Calculated properties

[DFT (PBE)] CsBrF in I4/mmm, -1.5% biaxial strain in the (001) plane: effective mass of electrons = 1.43 m0
[PET-OMat-S (machine-learned potential)] MnFe2PtPd8 in Pmm2: lowest optical phonon frequency at Γ (imaginary shown as negative) = 68.35 cm⁻¹
[HSE06@PBE] Bi3SbS3Te3, two-dimensional (2D) nanosheet (remark: doubtful): CBM depth below vacuum = 4.71 eV
[PW91] ordered InGa0.5Al0.5O3 in P-6m2: direction-averaged hole mass mh (harmonic mean) = 1.818 m0
[DFT (PBE)] YTiSi in P4/nmm: ρ_calc = 4.427 g/cm³, mean NN distance = 2.791 angstrom, length of lattice vector a = 4.037 angstrom, cell parameter along the c axis = 7.590 angstrom, mean bond length between the Y site and its 9 nearest neighbours = 3.141 angstrom; vs measured: a = 4.029 Å (powder X-ray diffraction)
[HSE06 hybrid DFT] Te2MoO9 in Cmmm: calculated Eg (direct) = 2.437 eV
[vdW-DF-C09] Ni3Zn3Ge2 in Pmm2, +3.38% shear strain between [001] and [010]: DOS within ~0.2 eV of EF = 0.402 states/eV per atom, strain energy = 2.386 meV per atom, σ_shear = 1.692 GPa
[DFT (PBEsol)] Bi2Te2Se, two-dimensional (2D) nanosheet: effective mass of electrons = 0.09 m0
[PET-OMAD-S (machine-learned potential)] ordered In0.5Ga0.5 in I-4m2: cell volume per atom = 22.5 Å³/atom
[PET-MAD-S 1.6 (machine-learned potential)] ordered MgS0.8Se0.2 in R3m: ΔEf = -1.63 eV/atom
[DFT (PBE)] ordered Mg0.5Zn0.5Te in R3m: calculated Eg (direct) = 1.419 eV
[r2SCAN meta-GGA] ordered Ga0.2Al0.8P0.8As0.2 in R3m, at 2 GPa: dilatation ΔV/V = -2.179 %
[DFT (PBEsol)] ordered HgSe0.8Te0.2 in I-4m2, +1% uniaxial strain along [100]: cell volume per atom = 30.2 Å³/atom
[rVV10] rhombohedral chromium(III) chloride: cell volume per atom = 22.2 Å³/atom; vs measured: CrCl3 (P3212): volume = 22.60 Å³/atom (diffraction)
[CHGNet 0.3.0 (machine-learned potential)] wurtzite mercury selenide: lowest optical phonon frequency at Γ (imaginary shown as negative) = 21.19 cm⁻¹
[DFT (PBEsol)] VGeSi in Fdd2: cell volume per atom = 13.3 Å³/atom